| crystal | symmetry | system | functional | remark | result | experiment |
|---|---|---|---|---|---|---|
| Co2AuSn4 | R-3m | (10-11) surface, 10.7 Å film | DFT-PBEsol | - | calculated E_gap 0.00 eV | - |
| Sn3Ge2Si7 | Cm | neutral tin vacancy (next to 1 Ge, 1 Si and 2 Sn), 36-atom cell | DFT (r2SCAN) | - | electronic density of states near the Fermi level (within about 0.4 eV) 0.119 states/eV per atom | - |
| Mo5W2Ta | I4/mmm | vanadium on the tungsten site, 1 in 8 | r2SCAN+SOC | doubtful: it includes the strain energy of another functional's geometry | substitutional energy -0.29 eV | - |
| AlCu2Ti | P2/m | neutral copper vacancy (next to 4 Al, 6 Cu and 2 Ti), 36-atom cell | r2SCAN+rVV10 | - | electronic density of states near the Fermi level (within about 0.4 eV) 0.741 states/eV per atom | - |
| MgHfZn | P4/nmm | (100) surface, 9.6 Å film | BEEF-vdW | - | surface energy σ 1.33 J m-2 | - |
| FeB2O4 | C2/c | neutral oxygen vacancy (3-fold site), 28-atom cell | PBEsol+DMFT | not the ground state | largest local d moment surviving at long times in the paramagnet 3.885 Bohr magnetons; max. d-shell μ_inst 3.900 Bohr magnetons | - |
| BeK2Rb2As2 | - | film, in (11-20) orientation,, about 8 Å thick (on the ordered crystal's own axes), with Fe for the outermost Be | SOGGA | - | electron affinity χ 2.37 eV | - |
| HgTl2GeTe4(100) surface | I-42m | 4.2 Å film | AM05 | doubtful: it includes the strain energy of another functional's geometry | surface energy σ 0.22 J m-2 | - |
| Nb2CaO6 | C2/m | - | DFT-PBEsol | - | average electron effective mass 1.17 m₀ | - |
| Fe3MgO4 | Pm-3m | - | DFT (r2SCAN) | - | enthalpy of formation -1.67 eV per atom | - |
| CdPb3SSe3 | Imm2 | - | optB88-vdW | - | calculated E_gap 0.90 eV | - |
| Al4Co5Cr(110) surface | P4/mmm | 8.0 Å film | DFT-PBEsol | - | work function Φ 4.89 eV | - |
| cassiterite (SnO2) | - | (101)-oriented surface, 5.3 Å film | hybrid DFT (HSE06) | - | mean nearest-neighbour distance 1.989 Å; film thickness measured between the outermost atomic centers 4.292 Å; smallest interatomic separation 1.958 Å | - |
| Ni3Ta | R-3m | - | PET-OMat-S (machine-learned potential) | - | volume 12.3 Å3/atom | Ni3Ta (Pmmn): volume 12.22 Å³/atom (diffraction) |
| Ta2GaC MAX phase | P63/mmc | - | DFT (LDA) | - | electronic density of states near the Fermi level (within about 0.4 eV) 0.363 states/eV per atom | - |
| Pd14MnW | P4/mmm | neutral palladium vacancy (site 3 of 5), 32-atom cell, from the pure elements | DFT-PBEsol | - | ΔE_f 1.88 eV | - |
| ordered SnZnTe0.75Se1.25 | Cmm2 | - | DFT (LDA) | doubtful: it includes the strain energy of another functional's geometry | enthalpy of formation -0.29 eV per atom | - |
| Au2YbSi2 | - | film, in (100) orientation,, about 11 Å thick, with Ag for the outermost Au | DFT-PBEsol | doubtful | electronic density of states near the Fermi level (within about 0.2 eV) 1.585 states/eV per atom | - |
| In2Si2O7 | C2/m | selenium on the indium site, 1 in 6 | hybrid DFT (HSE06) | doubtful | calculated max. energy gap near E_F 2.120 eV | - |
| GaInS3 | P6_1 | - | DFT-PBEsol | - | enthalpy of formation -0.66 eV per atom | - |
| InPt3(0001) surface | P6_3/mmc | 6.9 Å film | PET-OMAD-S (machine-learned potential) | - | surface energy σ 1.36 J m-2 | - |
| AuAg3Zr8Hf4 | I4/mmm | - | DFT (r2SCAN) | - | electronic density of states near the Fermi level (within about 0.4 eV) 0.822 states/eV per atom; mixing energy relative to HfZr2Ag and HfZr2Au in the P4/mmm structure -1.273 meV per atom | - |
| Ti4Zr3N7 | R-3m | - | DFT-PBEsol | - | enthalpy of formation -1.88 eV per atom | - |
| SnSiGe2 | Pm | neutral Ge-on-Sn antisite (next to 3 Ge and 1 Sn), 32-atom cell, from the pure elements | DFT-PBEsol | - | ΔE_f -0.10 eV | - |
| ordered In0.2Al0.8As0.2Sb0.8 | R3m | neutral antimony vacancy (site 2 of 4), 70-atom cell | optB88-vdW | doubtful | total magnetic moment per cell 0.001 Bohr magnetons; maximum site-projected spin moment 0.000 Bohr magnetons | - |
| ZrHf2C3(110) surface | I4/mmm | 9.3 Å film | optB88-vdW | - | calculated E_gap 0.00 eV | - |
| InCaGe | P6_3/mmc | titanium on the calcium site (next to 6 Ge), 1 in 12 | hybrid DFT (HSE06) | doubtful: it includes the strain energy of another functional's geometry | substitutional energy 2.91 eV | - |
| Cd6Se4TeS | C222 | - | DFT (LDA) | doubtful: the gap is so narrow that the bands may be inverted | harmonic mean of the directional hole effective masses 0.113 m₀ | - |
| AgPdBa | P-6m2 | cadmium on the silver site, 1 in 12 | BEEF-vdW | - | electronic density of states near the Fermi level (within about 0.4 eV) 0.378 states/eV per atom | - |
| Sn3InIr2Ca2 | Cm | - | DFT-PBEsol | - | volume 21.8 Å3/atom | - |
| AlGa3Sc2N6 | C2/m | phosphorus on the nitrogen site (next to 2 Al, 1 Ga and 3 Sc), 1 in 18 | N12 | doubtful: it includes the strain energy of another functional's geometry | substitutional energy 3.24 eV | - |
| ordered ZnGe0.5Si0.5N2 | Pm | - | hybrid DFT (HSE06) | - | calculated max. energy gap near E_F 2.107 eV; calculated occupied-unoccupied gap 2.107 eV | - |